Calculations on AgHgSCl [Pmma] with HSE yield a calculated band gap of 2.68 eV.
Calculations on the lithium tantalum selenide LiTaSe₃ [Pnma] (without spin polarization) with r²SCAN+rVV10 yield a ΔH_f of -0.97 eV/atom.
With r²SCAN+U, we obtain for the beryllium manganese iodide Be₂MnI₆ [Ibam] an average volume per atom of 39.6 Å³ per atom.
With HSE, we obtain for LaCuCl4 [I41/a] a calculated band gap of 4.01 eV.
With r²SCAN+U, we obtain for the potassium tungsten fluoride KWF₇ [R3] an average volume per atom of 16.6 Å³ per atom.
Calculations on ThAuIn [P-62m] with r²SCAN yield a density of 12.23 g/cm^3, an energy above the convex hull of competing phases of 47 meV per atom, an atomization energy per atom of 4.58 eV/atom and a DOS(E_F) of 0.43 per eV per atom.
Calculations on the cesium manganese telluride CsMnTe₂ [C2/c] with GGA-PBE yield a largest local moment of 3.36 μB, a μ_0M_s of 0.00 T and a FM stabilisation energy against the most favourable competing order of -85.4 meV per magnetic atom.
With r²SCAN, we obtain for YMn₆Sn₆ (Y166) [P6/mmm] a density of 7.35 g/cm^3, an energy above the convex hull of competing phases of 4 meV per atom, an atomization energy per atom of 3.50 eV/atom and a DOS(E_F) of 0.63 per eV per atom.
Calculations on LiBa₄HgTlF [P4/nmm] with r²SCAN yield a ΔH_f of -1.06 eV/atom.
With r²SCAN+U, we obtain for orthorhombic YTiO₃ an average volume per atom of 11.6 Å³ per atom. In experiments on YTiO3 (Pnma), the volume is 11.55 Å³/atom (293 K, diffraction).
Calculations on the sodium lutetium tantalum oxide NaLu₂TaO₆ [R3] with G0W0 with spin-orbit coupling yield a calculated band gap of 6.76 eV.
Calculations on the sodium lithium iron oxide NaLiFeO₃ [Fdd2] with r²SCAN+U yield a calculated band gap of 0.87 eV.
Calculations on the Ca-Y-Ir compound Ca₇YIr₂ [Cm] with GGA-PBE yield a density of 3.75 g/cm^3, an energy above the convex hull of competing phases of 42 meV per atom, an atomization energy per atom of 3.50 eV/atom and a DOS(E_F) of 0.71 per eV per atom.
With r²SCAN, we obtain for the plutonium chromium hydride PuCrH₉ [P-6m2] an average volume per atom of 6.9 Å³ per atom.
Calculations on CuI (copper(I) iodide) [Fm-3m] with vdW-DF-cx yield an average volume per atom of 22.4 Å³ per atom. Measurements on CuI (F-43m) find a volume of 27.74 Å³/atom (diffraction).
With r²SCAN, we obtain for the (110) surface of VMo3 [P4/mmm] a work function Φ of 4.60 eV.
Calculations on LiYSe2 [R-3m] with r²SCAN yield a density of 4.54 g/cm^3, an energy above the convex hull of competing phases of -48 meV per atom and an atomization energy per atom of 4.65 eV/atom.
With r²SCAN+U, we obtain for the zinc iron oxide Zn₂FeO₃ [Cmc2₁] a calculated band gap of 0.19 eV.
With r²SCAN, we obtain for CoRh2Zn [Fm-3m] an average volume per atom of 13.2 Å³ per atom.
With r²SCAN, we obtain for ScTi3B5O [Cmcm] a magnetization M of 0.01 μB/atom.
With HSE06+D3, we obtain for Tl2ZnSe4 [Fd-3m] a calculated band gap of 0.00 eV.
Calculations on RbLaCdTe3 [Cmcm] with r²SCAN+rVV10 yield an average volume per atom of 37.4 Å³ per atom.
Calculations on the Mg-Rh-Be compound MgRhBe [Pnma] with GGA-PBE yield a magnetization M of 0.00 μB/atom.
With r²SCAN, we obtain for the protactinium platinum silicide PaPtSi [P6₃/mmc] a ΔH_f of -1.03 eV/atom.
Calculations on the manganese iron boride MnFe₂B₃ [P2₁/c] with r²SCAN yield an average volume per atom of 8.2 Å³ per atom.
Calculations on LiAsO₃ (lithium metaarsenate) [R3c] with r²SCANh yield an average volume per atom of 8.4 Å³ per atom. In the lab, LiAsO3 (R-3) shows a volume of 9.48 Å³/atom (diffraction).
With HSE, we obtain for Cs₂NaCo(CN)₆ (cesium sodium hexacyanocobaltate(III)) [Fm-3m] a calculated band gap of 6.90 eV.
Calculations on the lithium bismuth telluride LiBiTe₂ [P3m1] with rev-vdW-DF2 yield an average volume per atom of 32.4 Å³ per atom.
Calculations on Cu3CrF12 [P21/c] with r²SCAN+U yield a magnetization M of 0.00 μB/atom.
With r²SCAN, we obtain for the yttrium niobium carbide YNb₄C₅ [R-3m] a bulk modulus of 267 GPa.
Calculations on RbP₂ON₃ [P2₁] with r²SCAN+rVV10 yield a bulk modulus of 68 GPa.
With r²SCAN0, we obtain for RbBe2F5 [P321] an average volume per atom of 14.2 Å³ per atom. Experiment gives RbBe2F5 (P1) a volume of 14.31 Å³/atom (diffraction).